DFT results

We ran TM on YAg2Al2 (Fmmm) and found that its computed Eg is 0.00 eV.
When the (101) surface of Ru2PtGa3 (P4/mmm) (8.6 Å film) is calculated with r²SCAN+rVV10+SOC, the density of states within about 0.2 eV of the Fermi energy is 0.523 states/eV per atom.
We ran LDA on a (010)-oriented surface of BiMnS2Cl (Pnma, orthorhombic) (5.7-Å-thick slab) (remark: not the ground state; doubtful: it includes the strain energy of another functional's geometry) and found that its surface energy σ is 0.81 J/m2.
When a (110)-oriented surface of ZnAu3Y4 (P4/mmm, tetragonal) (7.5-Å-thick slab) is calculated with HSE06, the vacuum work function is 3.37 eV.
We ran DD-RSH-CAM on Sn2GeZnO4 (Pm) and found that its computed Eg is 1.54 eV.
We ran PBEsol on the (110) surface of Ca5RhPd4 (P4/mmm) (5.0 Å film) and found that its vacuum work function is 2.72 eV.
We ran PET-MAD-S 1.6 (machine-learned potential) on Hf3Ti3GeSi2 (P-62m) and found that its formation energy is -0.75 eV atom⁻¹.
We ran r2SCAN on a (11-20)-oriented surface of Bi2La3S (P-3m1, trigonal) (8.9-Å-thick slab) and found that its density of states within about 0.2 eV of the Fermi energy is 0.390 states/eV per atom.
When a (110)-oriented surface of In4NiSr (Cmcm, orthorhombic) (8.6-Å-thick slab) is calculated with r2SCAN, the average nearest-neighbor distance is 2.783 Å, the vertical distance between the film's topmost and bottommost nuclei is 7.661 Å and the min. internuclear distance is 2.569 Å.
We ran r²SCAN+SOC on RuCaB (P4/nmm, tetragonal) and found that its density of states within about 0.2 eV of the Fermi energy is 0.523 states/eV per atom.
We ran r2SCAN on a (110)-oriented surface of PdPt2B (Cmcm, orthorhombic) (9.7-Å-thick slab) and found that its surface energy σ is 1.73 J/m2.
We ran HSEsol on a (100)-oriented surface of Ni3Pt (I4/mmm, tetragonal) (3.6-Å-thick slab) (remark: doubtful: the cells may be in different spin or electronic states, so their differences needn't come from the stated change) and found that its total magnetic moment per atom is 0.83 μ_B/atom.
When CuK2Rb3AsP (R3m, rhombohedral) is calculated with GAM (remark: doubtful), the hole eff. mass (directional harmonic avg.) is 1.332 m0.
When lithium peroxide (LiO) (C2/m, monoclinic) is calculated with RS-DDH, the computed largest gap near EF is 7.115 eV and the computed occupied-unoccupied gap is 7.115 eV. When LiO (P63/mmc) is measured, the optical gap is 3.0 eV (powder, 295 K, UV/Vis diffuse reflectance).
When a (100)-oriented surface of In2Ir2Sr (P4/nmm, tetragonal) (6.7-Å-thick slab) is calculated with r2SCAN, the density of states within about 0.2 eV of the Fermi energy is 0.549 states/eV per atom.
When neutral Ti_Sn in SnTiScN (P6_3mc, hexagonal) (supercell size: 32 atoms, reference: pure elements) is calculated with PBEsol, the formation energy is 1.38 eV.
When S_Se (site 2 of 5) in a sheet of Mo3W2Se10 (sublattice concentration 1/20) is calculated with r2SCAN, the computed largest gap near EF is 1.553 eV and the computed occupied-unoccupied gap is 1.553 eV.
We ran MACE-MPA-0+D3(BJ) (machine-learned potential) on US2Cl2 (R-3m, rhombohedral) and found that its volume is 28.7 Å3/atom.
When a (100)-oriented surface of InAgGeO4 (I-4, tetragonal) (13.5-Å-thick slab) is calculated with HSE06, the computed Eg is 2.16 eV.
We ran HSE06 on K substituting for Ti in C54 TiSi2 (Fddd) (25% K) and found that its density of states within about 0.4 eV of the Fermi energy is 0.354 states/eV per atom.
We ran r²SCAN+D3(BJ) on Ga2TeS (Cm) and found that its unit cell dimension a is 16.56 Å, its cell parameter along the b axis is 3.864 Å and its c lattice constant is 10.38 Å.
When CsMgBr3 (P63/mmc) is calculated with HSE06, the computed largest gap near EF is 5.365 eV and the computed occupied-unoccupied gap is 5.365 eV.
We ran rVV10 on Cd_Ga (next to 1 Au and 4 Te) in GaAuTe2 (P1, triclinic) (sublattice concentration 1/8) and found that its substitution energy is 0.12 eV.
We ran SevenNet-0 (machine-learned potential) on AlV6N (R-3, rhombohedral) and found that its volume is 12.9 Å3/atom.